Computed values

yttrium cyanamide (Y$_2$(CN$_2$)$_3$) (No. 167) | r2SCAN | V/N: 16.2 Å³/atom
Pb$_2$AlNbO$_6$ (No. 225) | HSE06 | calculated min. direct gap: 3.74 eV | calculated electronic band gap E$_g$ with SOC included: 3.36 eV
Zr$_2$CuN (No. 194) | r2SCAN | E$_{form}$: -0.90 eV atom⁻¹
Mn$_4$PbGe (No. 129) | r2SCAN | maximum local magnetic moment: 3.77 Bohr magnetons | magnetization: 0.86 T | magnitude of the spin polarisation P at the Fermi energy: 10 % | energy of the lowest non-ferromagnetic order relative to the ferromagnetic state: -76.1 meV per magnetic atom
SrLaScZrO6 (Pc), neutral O vacancy | r2SCAN | total magnetic moment change ΔM upon vacancy formation: 0.00 Bohr magnetons
Li$_3$Ti$_5$Ir$_3$Pt$_2$Sn$_5$ (No. 119), (102) surface plane | r2SCAN+rVV10 (remark: may be polar) | surface energy γ: 2.03 J/m2
ZnAlON (P42/m) | HSE06 | calculated min. direct gap: 3.63 eV
Ni$_3$In$_2$Sb (No. 156) | LDA | bulk modulus B: 134 GPa
Hf$_5$Zr$_2$N$_2$ (No. 12), (20-3) surface plane | r2SCAN | surface energy γ: 1.68 J/m2
WAl2 (I4/mmm) | PBEsol | net magnetic moment μ: 0.00 μB per atom
AgSnF$_6$ (No. 2) | r2SCAN | density: 4.86 g cm⁻³ | energy above the lowest-energy combination of other phases: -33 meV atom⁻¹ | energy of cohesion: 3.60 eV atom⁻¹
gamma′-Cu$_3$Al, (001) surface plane | r2SCAN (remark: on (001), C next to Cu, O to Al and Cu) | r²SCAN barrier height ΔE‡ for dissociating adsorbed CO$_2$: 0.76 eV | r2SCAN activation energy for CO$_2$ dissociation from the gas phase: 0.65 eV | dissociative chemisorption energy of CO$_2$ with fragments on neighbouring sites at the r²SCAN level: -0.01 eV | TS energy for CO$_2$ bond scission calculated with the r2SCAN meta-GGA: 0.65 eV
TiTaSi$_4$ (No. 22) | r2SCAN | V/N: 14.2 Å³/atom
Zn$_5$GeF$_{12}$ (No. 12) | r2SCAN | STH binding energy: 1.51 eV | single-particle level of the hole polaron measured from the VBM: 3.14 eV
BaAgScTe3 (Cmcm) | r2SCAN | density: 6.01 g cm⁻³ | energy above the lowest-energy combination of other phases: 24 meV atom⁻¹ | energy of cohesion: 3.97 eV atom⁻¹
CsNb10P5S10 (Amm2) | r2SCAN+rVV10 | net magnetic moment μ: 0.00 μB per atom
Cd2BeO3 (Cmc21) | HSE06 | E$_{form}$: -1.58 eV atom⁻¹
BaSnAs$_2$ (No. 122), (001) surface plane | r2SCAN+rVV10 | surface energy γ: 0.65 J/m2
Ni$_6$Cd$_2$TlSn$_2$ (No. 166) | r2SCAN | E$_{form}$: -0.06 eV atom⁻¹
Rb2CaHgF6 (P21/m) | r2SCAN | E$_{form}$: -2.94 eV atom⁻¹
Na$_6$Li$_6$MgO$_7$ (No. 148) | r2SCAN+rVV10 | density: 2.31 g cm⁻³ | energy above the lowest-energy combination of other phases: 168 meV atom⁻¹ | energy of cohesion: 3.57 eV atom⁻¹
CuSnSi$_3$As$_3$ (No. 8) | r2SCAN | V/N: 22.4 Å³/atom
CdGa$_2$SnN$_4$ (No. 82) | r2SCAN | modulus of rigidity (G): 77 GPa | E-modulus: 199 GPa
β-In2Se3 (R-3m) | r2SCAN | V/N: 26.5 Å³/atom [experiment: volume = 27.85 Å³/atom (diffraction)]